r2SCAN meta-GGA predicts that InGa3P2Sb2 [P-4m2] (-3% biaxial strain in the (001) plane, other dimensions held) has a calculated minimum direct band gap of 0.580 eV. r2SCAN meta-GGA predicts that PbCdSn2Se4 [C2/m] (+3% biaxial strain in the (010) plane) has a calculated minimum direct band gap of 0.961 eV. evGW0@r²SCAN predicts that rhombohedral Ga5Al2SbAs6 [R3m] has a calculated minimum direct band gap of 0.938 eV. DFT (PBEsol) gives rhombohedral ScTl2InCl6 [R3] ([1-100] axis strained uniaxially by +1.5%) a calculated minimum direct band gap of 2.651 eV. HSE06 hybrid DFT predicts that orthorhombic Ba3Ti2O7 [Fmm2] ([010] axis strained uniaxially by -1.5%) has a calculated minimum direct band gap of 4.130 eV. DFT-LDA predicts that cinnabar-type CdTe ([1-100] axis strained uniaxially by +0.5%) has a calculated minimum direct band gap of 0.787 eV. Experiment gives unstrained CdTe (β, F-43m) a band gap of 1.44 eV (300 K). LC-ωPBE gives cubic MgO [Fm-3m] ([111] axis strained uniaxially by +1.5%) a calculated minimum direct band gap of 12.14 eV, an E_strain of 2.249 meV/atom and a uniaxial normal stress (compression negative) of 5.466 GPa. Experiment gives unstrained MgO (Fm-3m) a band gap of 7.8 eV. HLE16 predicts that trigonal Se [P3_121] (applied [11-20]–[0001] shear of +2.25%) has a calculated minimum direct band gap of 0.836 eV. In experiments on unstrained Se (P3221), the smallest direct gap is 1.95 eV (at an unstated temperature). HSE06@PBE predicts that rhombohedral RbTlO2 [R-3m] has a calculated minimum direct band gap of 2.178 eV. DFT (PBEsol) gives orthorhombic LiGaSeS [I2_12_12_1] (-0.75% equibiaxial strain in (001)) a calculated minimum direct band gap of 2.560 eV. GW (G0W0 from r²SCAN) gives hexagonal ZnO [P6_3mc] a calculated minimum direct band gap of 2.209 eV. When ZnO (wurtzite, P63mc) is measured, the band gap is 3.4 eV (300 K). HSE06 hybrid DFT gives monoclinic Ca2ZnC3N6 [C2/m] (at 16 gigapascals) a calculated minimum direct band gap of 5.123 eV.